With LDA+SOC, we obtain for ZrSnPt3Se10 in P3m1 (at 1.5 GPa) a computed band gap of 0.0 eV.
Calculations on Ba2LaNbO6 in I4/m (+1.6% uniaxial strain along [100], other dimensions held) with HSE06 yield a computed band gap of 4.6 eV.
With PBEsol, we obtain for MnGe in P213 (at 15 GPa) a computed band gap of 0.0 eV. In the lab, MnGe (P213) at ambient pressure shows a band gap of 0 eV (a metal, no gap).
Calculations on LaScPt2Zn in I-4m2 (-3% biaxial strain in the (001) plane) with WC yield a computed band gap of 0.0 eV.
Calculations on ordered In0.75Al0.25P0.5As0.5 in C2 with rVV10 yield a computed band gap of 0.5 eV.
With rev-vdW-DF2, we obtain for TaTi2Ru in P4/mmm (on the lattice of ZrTi2Ru) a computed band gap of 0.0 eV.
Calculations on Ca2Zn2Al in Immm with HSE06 yield a computed band gap of 0.0 eV.
With mBEEF, we obtain for CaZr2Ir2 in I4/mmm (-1.5% biaxial strain in the (001) plane) a computed band gap of 0.0 eV.
With LDA, we obtain for Mg3IrGa3Ge2 in P-62m a computed band gap of 0.0 eV.
Calculations on ZrS2 in P63mc with r²SCAN yield a computed band gap of 1.4 eV. Measurements on ZrS2 (phase not stated) find a band gap of 1.7 eV (bulk).
Calculations on SnPbS4 in P3m1 (2 + 2 superlattice) with HSE06+D3(BJ) yield a computed band gap of 1.2 eV.
With r2SCAN+D3(BJ), we obtain for BeCd2ZnTe4 in R3m a computed band gap of 1.5 eV.
Calculations on MgHg6Se5Te2 in R3m (-1.6% biaxial strain in the (0001) plane) with r²SCAN yield a computed band gap of 0.0 eV.
With HSE06, we obtain for Ag2HgGeTe4 in I-42m (+1.5% biaxial strain in the (100) plane) a computed band gap of 0.2 eV.
Calculations on YScIn2N4 in P4mm with r²SCAN yield a computed band gap of 1.0 eV.
With HSE06, we obtain for ordered W0.5Mo0.5 in Fd-3m a computed band gap of 0.0 eV.